LDA predicts that a freestanding sheet of orthorhombic boron nitride (BN) (space group Fmm2, #42) (1L) has a computed lowest direct bandgap of 4.550 eV. When BN (hexagonal (h-BN), P63/mmc) is measured, the smallest direct gap is 6.45 eV (film, doped, 300 K, photocurrent excitation spectroscopy).
r²SCAN predicts that a freestanding sheet of monoclinic WMoO$_4$ (space group Cm, #8) (N = 2 layers) has a computed lowest direct bandgap of 1.695 eV.
HSE06@PBE gives orthorhombic Ga$_3$Al$_2$P$_4$As(100) (space group Imm2, #44) (7.9 Å thick film) a computed lowest direct bandgap of 2.018 eV.
HSE06 gives the (100) surface of tetragonal zirconium oxide (ZrO$_2$) (space group P4$_2$/nmc, #137) (9.0 Å thick film) a computed lowest direct bandgap of 4.597 eV. As measured, ZrO2 (tetragonal, P42/nmc) has a smallest direct gap of 5.87 eV (film, nanostructure, 5 nm layers in Al2O3 nanolaminate, Al2O3 absorption subtracted, optical transmission and reflection).